Computed values

ordered InP0.8As0.2 (space group R3m) by SevenNet-l3i5+D3(BJ) (machine-learned potential) -> bulk modulus 66 GPa
LaYAl2O6 (space group P4/mmm), at 3 GPa by r2SCAN -> change in volume -1.328 %
LaInO3 (space group R-3c) by SevenNet-0+D3(BJ) (machine-learned potential) -> volume 14.2 Å³/atom; vs experiment: LaInO3 (Pnma): volume 13.97 Å³/atom (295 K, diffraction)
ordered Sn0.5Ge0.5O (space group Cmc21), at 4 GPa by rev-vdW-DF2 -> volume 14.9 Å³/atom
Li2CoCl4 (space group Cmmm), +1% uniaxial strain along [010] by LDA (VWN)+U -> net magnetic moment 0.43 μB/atom; vs experiment: unstrained Li2CoCl4 (Cmmm): saturation moment per atom 0.34 μB (powder, in a saturating field, 2.5 K, SQUID magnetisation at 70 kOe)
Ba2LaRu3O9 (space group P-3m1) by PET-OMat-S (machine-learned potential) -> bulk modulus 159 GPa
ordered Ga0.5Al0.5As (space group Pmn21) by PBEsol -> density 4.452 g/cm³, mean distance to the nearest neighbour 2.458 Å
MgIn2TiS6 (space group R3) by PET-OMat-S (machine-learned potential) -> formation energy -0.88 eV/atom
GeSb2Te4, sheet, -1% uniaxial strain in its plane, at right angles to a shortest lattice vector by rSCAN (remark: doubtful) -> electron affinity 4.20 eV
α-Si3N4 (space group P31c), +1.6% uniaxial strain along [11-20] by PBE (remark: doubtful) -> hole mass (harmonic mean over directions) 1.395 m_e
ZrNbP (space group Pnma), -2.4% biaxial strain in the (001) plane by PBEsol -> longest distance from Nb to its first shell of neighbours 2.730 Å, strain normal to the (001) plane 1.540 %
Ge2C3 (space group R3m), on the lattice of Si2C3 by vdW-DF -> calculated band gap 0.00 eV
L12 Pt3Zn by PBEsol -> volume 14.5 Å³/atom; vs experiment: volume 14.75 Å³/atom (diffraction)
ordered Hg0.5Zn0.5Se (space group P-4m2) by LDA (remark: doubtful: it includes the strain energy of another functional's geometry) -> energy relative to the P-3m1 structure -148.7 meV/atom
AuCuSn2 (space group C2/m), -3% uniaxial strain along [001] by PBE -> density of states within about 0.4 eV of the Fermi level 0.373 states/eV per atom, uniaxial stress, positive in tension -4.022 GPa
ZrSiC2 (space group P63mc) by SevenNet-0 (machine-learned potential) -> shear modulus (Hill average) 61.59 GPa, Young's modulus (Hill average) 166.1 GPa, elastic constant C11 287.9 GPa, elastic constant C12 141.6 GPa, elastic constant C13 119.0 GPa, elastic constant C33 313.2 GPa
MnP-type NiSi (space group Pnma), +0.8% biaxial strain in the (001) plane by PBEsol -> volume 11.9 Å³/atom; vs experiment: unstrained NiSi (Pnma): volume 12.09 Å³/atom (diffraction)
Au2Ta2P3Cl3 (space group Amm2) by PBE (remark: doubtful) -> mean distance from the Au site to its 4 nearest neighbours 2.572 Å
WMo2C3 (space group P-6m2) by LDA -> density of states within about 0.2 eV of the Fermi level 0.201 states/eV per atom
Sb2TlP3 (space group P-6m2) by WC -> density of states within about 0.2 eV of the Fermi level 0.554 states/eV per atom
TaGeC2 (space group P3m1) by r2SCAN -> volume 13.0 Å³/atom
BiSbSeTe2 (space group Cm), +1.5% biaxial strain in the (001) plane by r²SCAN+D3(BJ) -> calculated smallest direct gap 0.492 eV
Mo2VReS8 (space group Pmm2), +2.4% biaxial strain in the (010) plane by LDA -> calculated band gap 0.00 eV
In2AlGaN4 (space group P3m1), -0.8% uniaxial strain along [11-20] by PBEsol -> mean electron effective mass 0.10 m_e
MoReS4 (space group P-3m1) by LDA -> density of states within about 0.4 eV of the Fermi level 0.458 states/eV per atom
Ta3SiC4 (space group P-43m) by PBEsol -> bulk modulus 220 GPa
CdHgSSe (space group P3m1), +1% biaxial strain in the (0001) plane by PBE0 -> calculated smallest direct gap 1.244 eV
CuIn (space group P4/mmm), started as P4/mmm by LDA -> density of states within about 0.2 eV of the Fermi level 0.336 states/eV per atom, mean Fermi velocity 11.25 10⁵ m/s
B1 SrSe by PBE -> calculated smallest direct gap 2.822 eV; vs experiment: smallest direct gap 4.47 eV (NaCl structure, 2 K, at X)
Li3Ti2SbO6 (space group C2/m) by PBE -> volume 10.8 Å³/atom
Sn2GeSi (space group R3m), +1.2% uniaxial strain along [11-20] by PBE -> volume 29.1 Å³/atom
ordered Ge0.5Si0.5O2 (space group Cmmm) by GW (G0W0@PBEsol) -> calculated smallest direct gap 5.726 eV